Hf4GaSe8 (F-43m), lattice fixed to that of Hf4GaS8 | r²SCAN | N(E) within ~0.4 eV of E_F: 0.342 states/eV per atom
Cu3CS4 (I-42m), -1% uniaxial strain along [001] | r2SCAN-L (remark: doubtful: the average over energy may be far from the value at the Fermi level itself, and can even change the other way) | N(E) within ~0.2 eV of E_F: 0.649 states/eV per atom
MnHfF6 (Fm-3m), parallel spin alignment | N12 | largest on-site spin moment: 4.568 μ_B
Ta5Rh (Cmmm), +3% uniaxial strain along [100] | PET-OMAD-S (machine-learned potential) | E_strain: 5.527 meV/atom | applied uniaxial stress (σ > 0 for tension): 3.503 GPa
Zr3TaMo8 (R3m) | SevenNet-0 (machine-learned potential) | B_0: 199 GPa
Ti3VS3Se5 (P3m1) | rev-vdW-DF2 | lattice parameter along the a axis: 3.384 Å | lattice parameter c: 24.52 Å | density: 4.683 g/cm3 | mean distance to the closest neighbouring atom: 2.497 Å | smallest first-neighbour distance of vanadium: 2.416 Å | distance from V to its farthest first-shell neighbor: 2.416 Å
tetrataenite (NiFe), +3.38% shear deformation between [100] and [001] | DFT-LDA | N(E) within ~0.2 eV of E_F: 0.717 states/eV per atom | average band velocity magnitude at E_F: 4.101 10⁵ m/s | degree of spin polarisation around E_F: -19.01 % | largest on-site spin moment: 2.409 μ_B; vs experiment: unstrained Fe0.5Ni0.5 (alloy, Fm-3m): ordered moment 2.54 μB (single crystal, for Fe, 300 K, disordered, neutron scattering)
HgCd2SSe2 (Cm) | GGA-PBEsol | volume per atom: 27 Å3/atom
tetrabromomethane phase II, 6 GPa | vdW-DF2 | hole effective mass (harmonic mean over directions): 2.988 m0
LaNiGa3 (I4mm) | r²SCAN | lattice parameter along the a axis: 4.275 Å | lattice parameter c: 10.23 Å | density: 7.228 g/cm3 | mean distance to the closest neighbouring atom: 2.538 Å
Y2SeO6 (I-42m), lattice fixed to that of Y2SO6 | GGA-PBEsol (remark: doubtful: two programs disagree under PBEsol) | hole effective mass (harmonic mean over directions): 1.865 m0
CuAuSn8 (C222) | r²SCAN | distance from Au to its farthest first-shell neighbor: 2.895 Å
BeCd3S4 (I-42m), uniaxial strain ε = -1% along [110] | PET-OMAD-S (machine-learned potential) | E_strain: 0.501 meV/atom | applied uniaxial stress (σ > 0 for tension): -0.728 GPa
Ga5Bi2AsSb2 (I-4m2) | revTPSS | formation energy per atom: 0.0 eV per atom
TiW2Se4Te2 (P3m1) | PET-MAD-S 1.6 (machine-learned potential) (remark: doubtful: it includes the strain energy of another functional's geometry) | formation energy per atom: -0.6 eV per atom
Fe4ZnGaN2 (P-6m2) | GGA-PBEsol (remark: doubtful: it relaxed to a cell whose proportions differ from the given one's by over 8%) | formation energy per atom: -0.2 eV per atom
InPbSb (P6_3mc), +3% isotropic strain within the (0001) plane | TM | volume per atom: 31 Å3/atom
Sr2Pt3LiBi4 (P-4m2) | r2SCAN+SOC | formation energy per atom: -0.6 eV per atom
Mg2VO3 (Immm), uniaxial strain ε = +2% along [010] | TASK | net spin moment: 0.0 μB per atom
Ti2Nb3Ru5 (P4/mmm) | HSE | lowest zone-center optical phonon frequency (negative if imaginary): -117.8 cm⁻¹
scheelite-type barium tungsten oxide, (100) plane strained biaxially by +2%, remaining dimensions unchanged | HSE | computed E_g: 6.3 eV
Cu4CdAl (C2/m) | MVS | N(E) within ~0.2 eV of E_F: 0.245 states/eV per atom
Ba3Sn5 (Cmcm), +1% isotropic strain within the (001) plane | PET-MAD-S 1.6 (machine-learned potential) | volume per atom: 36 Å3/atom; vs experiment: unstrained Ba3Sn5 (Cmcm): volume 34.51 Å³/atom (diffraction)
Ba2IrO4 (I4/mmm), lattice fixed to that of Sr2IrO4 | GGA-PBEsol | N(E) within ~0.2 eV of E_F: 0.436 states/eV per atom | Hill-averaged shear modulus G_H: 63.20 GPa | VRH-averaged elastic modulus E: 172.5 GPa | elastic constant C11: 349.1 GPa | elastic constant C12: 169.2 GPa | elastic constant C13: 116.5 GPa